Computed values

Crystal & Space group & System & Functional & Remark & Theoretical E_g [eV] & measured \\
\hline
LaMo2C2 & I4/mmm & - & HSE06 & - & 0.00 & - \\
Si2CGe & Pmm2 & -1.5% uniaxial strain along [010] & r²SCAN & - & 0.00 & - \\
Ge7C & Cm & on the lattice of Si7C & HSE06 & - & 0.00 & - \\
bismuth monotelluride (BiTe) & Fm-3m & - & LDA & - & 0.00 & - \\
Hf2CB & P4/nmm & - & PBEsol & - & 0.00 & - \\
ordered In0.25Al0.75Sb & Pmm2 & - & HISS & - & 1.78 & - \\
W4Ni3 & P6/mmm & - & HSEsol+SOC & - & 0.00 & - \\
rhombohedral boron nitride & - & under 3 GPa & HSE06 & - & 5.23 & BN (3-layer polytype, R3m) at ambient pressure: optical gap = 5.95 eV (8 K, micro-photoluminescence) \\
Ga4N3Sb & Pm & - & HSE06 & - & 0.00 & - \\
Ti4Pd3PtGe4 & P-43m & - & PBEsol & - & 0.66 & - \\
Sb2Te5 & Fdd2 & - & r2SCAN0 & doubtful: it relaxed to a cell whose proportions differ from the given one's by over 8% & 2.12 & - \\
MgIr2Ga intermetallic & P4/mmm & -1.5% equibiaxial strain in (100) & SCAN+rVV10 & - & 0.00 & - \\
CaCu2Se2 & P-3m1 & - & HSE06 & - & 1.83 & - \\
yttrium thallium selenide (YTlSe2) & P6_3/mmc & - & optB88-vdW & - & 1.31 & - \\
TaAgCu4 intermetallic & F-43m & - & LDA & - & 0.00 & - \\
silver zinc indium oxide (AgZn2InO4) & I-42m & - & HSE06 & - & 1.18 & - \\
Pb2Sn4TeSe5 & C2 & - & r2SCAN+rVV10 & doubtful: the gap is so narrow that the bands may be crossed or inverted & 0.02 & - \\
ZrCdGa2 intermetallic & P4/mmm & under 1.5 GPa & SG4 & - & 0.00 & - \\
ordered CdS0.2Te0.8 & I-4 & shear strain of +2.25% between the [001] and [110] directions & r2SCAN+SOC & - & 0.91 & - \\
SbNO & P3_2 & - & RS-DDH & - & 2.72 & - \\
Al4SiGe3P4 & Cm & -1% biaxial strain in the (001) plane & r²SCAN & - & 0.87 & - \\
lithium zirconium rhodium germanide (LiZrRhGe) & F-43m & - & HSE06 & - & 2.12 & - \\
MgCd4Te5 & I-4 & - & r2SCAN+D4 & - & 1.58 & - \\
GeSi2 & P-3m1 & +1% equibiaxial strain in (0001) & evGW@r2SCAN & - & 1.06 & - \\